Simulation summary

We ran r2SCAN on Ga2Al3P2Sb3 in R3m and found that its lattice constant a is 4.152 Å and its lattice constant c is 51.15 Å.
When rhombohedral BaTiO3 is calculated with r2SCAN, the lattice constant a is 5.677 Å and the lattice constant c is 6.981 Å. In experiments on BaTiO3 (R3m), a = 5.657, c = 6.957 Å (diffraction).
When Zr substituting for Ti (site 1 of 3) in HfTi5N5 in C2/m (10% Zr) is calculated with r2SCAN, the lattice constant a is 9.721 Å, the lattice constant b is 4.295 Å, the lattice constant c is 6.120 Å, the mean distance from the doped site to its 4 nearest neighbours is 2.226 Å and the change in volume per atom is 2.234 %.
When MoVC2 in P-3m1, No. 164 is calculated with r2SCAN, the lattice constant a is 2.906 Å, the lattice constant c is 5.415 Å, the density is 7.165 g/cm³, the mean distance to the nearest neighbour is 2.136 Å and the shortest distance between two atoms is 2.115 Å.